Calculated properties

Formula	Space group	Method	Result	observed
ZrNbNi2	Pm	PBEsol+SOC	computed band gap 0.00 eV	-
fcc Pt	-	PBE	volume 15.6 Å³/atom	volume = 15.08 Å³/atom (diffraction)